First-principles data

compound; space group; case; experimental value; theory; remark; result
ZnIn2GeN4; Pmn21; (110) surface; -; r²SCAN; on (110), O next to In, H to N; dissociative adsorption energy of H2O (adjacent fragments) with the functional used in this run -1.88 eV
calcium magnesium carbonate (CaMg(CO3)2); P-4n2; -; -; PBEsol ΔSCF, scaled to measurement; -; estimated lowest 4f→5d absorption energy of Ce³⁺ 3.28 eV
CsCuTeS3; P2_13; -; CsCuTeS3 (cubic): band gap 2.15 eV; HSE06; -; computed VBM–CBM gap 2.71 eV
BaLuHO2; P3221; -; -; DD-RSH-CAM with spin-orbit coupling; -; computed VBM–CBM gap 6.36 eV
NiCoO2; R-3m; -; -; r2SCAN+U; -; "largest local moment 1.08 Bohr magnetons; μ_0M 0.30 T; abs(P(E_F)) 100 %; energy by which FM order is favored over the best competing order 165 meV per magnetic atom"
Ti2Sn; P6_3/mmc; -; -; r²SCAN; -; "mass per unit volume 6.52 g/cm3; energy relative to competing phases 13 meV per atom; cohesive energy 4.58 eV per atom; electronic DOS g(E_F) 0.26 per eV per atom"
Cs11Sb3O13; P1; -; -; HSE06; -; computed E_g^dir 2.09 eV
scandium tantalate (ScTaO4); I4_1md; -; -; r²SCAN; -; ε_∞ (r2SCAN) 4.78
Rb3LaIrO6; R-3c; -; -; r²SCAN; -; total magnetic moment per atom 0.00 Bohr magnetons per atom
LiMnPd2; Fm-3m; -; -; r²SCAN; the magnetic order is undecided; "largest local moment 4.12 Bohr magnetons; μ_0M 0.96 T; abs(P(E_F)) 5 %; energy by which FM order is favored over the best competing order 4 meV per magnetic atom"
Ni5AlSiTe2; I4mm; (001) surface, slab: large; -; RPBE; -; "E_ads of COOH (RPBE) -0.01 eV; E_ads of HCOO (RPBE) -0.65 eV; ΔE_COOH* − ΔE_HCOO* calculated with RPBE 0.64 eV"
Sc2HfPt3SnSb2; Cmc2_1; -; -; r2SCAN+rVV10; -; heat of formation -1.03 eV per atom